Simulation summary

silver ruthenium oxide Ag2Ru2O7 (space group No. 227) by r2SCAN+U => K0 172 GPa
strontium iridium oxide Sr3IrO6 (space group No. 14) by DFT (r2SCAN) => K0 115 GPa
Cu2ZnSiTe4 (space group No. 31) by r2SCAN+rVV10 => K0 59 GPa
germanium selenide (space group No. 58) by r2SCAN+D4 => K0 24 GPa [measured: GeSe (Pnma): bulk modulus = 37.9 GPa]
Sc2AsS (space group No. 194) by DFT (r2SCAN) => K0 96 GPa
4H-strontium manganite (space group No. 194) by r2SCAN+U => K0 140 GPa [measured: bulk modulus = 136 GPa (4-layer polytype, powder, compression in nitrogen medium to 40 GPa)]
scandium thorium nitride Sc14ThN15 (space group No. 87) by DFT (r2SCAN) => K0 205 GPa
CdFe16Ge7O32 (space group P-43m) by r2SCAN+U => K0 180 GPa
LuBiMg2O6 (space group R3) by DFT (r2SCAN) => K0 141 GPa
BaLaPd4GeSi3 (space group No. 11) by DFT-PBEsol => K0 94 GPa
La12ScPd11AgSn11 (space group No. 38) by DFT (r2SCAN) => K0 83 GPa
radium mercury antimonide Ra5Hg3Sb (space group No. 65) by r2SCAN+D4 => K0 20 GPa
LiBC7 (space group No. 47) by DFT (r2SCAN) => K0 136 GPa
lithium indium oxide Li8InO6 (space group No. 148) by DFT (r2SCAN) => K0 92 GPa
InAlO2 (space group R-3m) by DFT (r2SCAN) => K0 168 GPa
lithium barium gallium nitride LiBaGa3N4 (space group No. 84) by r2SCAN+rVV10 => K0 129 GPa
Hf3TiPoTe (space group No. 99) by r2SCAN+D4 => K0 47 GPa
NaBe2BO4 (space group I-42m) by DFT (r2SCAN) => K0 190 GPa
Ba3GaTe4Br (space group No. 140) by DFT-PBEsol => K0 32 GPa
CsK2SnBS5 (space group No. 15) by r2SCAN+rVV10 => K0 21 GPa
sodium ruthenium oxide Na3Ru4O12 (space group No. 148) by DFT (r2SCAN) => K0 73 GPa
nickel gallium silicide Ni4GaSi7 (space group No. 88) by DFT (r2SCAN) => K0 163 GPa
sodium calcium yttrium telluride NaCa2YTe4 (space group No. 10) by r2SCAN+rVV10 => K0 41 GPa
GaCl2F (space group No. 71) by DFT (r2SCAN) => K0 26 GPa
FeGe16Si6O44(PO4) (space group No. 5) by DFT (r2SCAN) => K0 41 GPa
Li2ZnGeS4 (space group No. 31) by DFT (r2SCAN) => K0 46 GPa
CuThNS (space group No. 166) by DFT (r2SCAN) => K0 121 GPa
Ti4C3N (space group I4/mmm) by DFT (r2SCAN) => K0 274 GPa
Cd4Te3S (space group No. 121) by r2SCAN+rVV10 => K0 47 GPa
TiO2 (space group C2/m) by DFT (r2SCAN) => K0 99 GPa [measured: TiO2 (rutile, P42/mnm): bulk modulus = 216 GPa (298 K)]
InCr6Te8 (space group P-3m1) by DFT (r2SCAN) => K0 56 GPa
sodium magnesium aluminum boride NaMg2AlB4 (space group No. 194) by DFT (r2SCAN) => K0 89 GPa